C4H6HgN8 (I41/a): theory against experiment

### Volume
| source | value | notes |
|---|---|---|
| r2SCAN+rVV10 | 10.69 Å³/atom | calculated |
| experiment | 11.12 Å³/atom | 298 K, diffraction |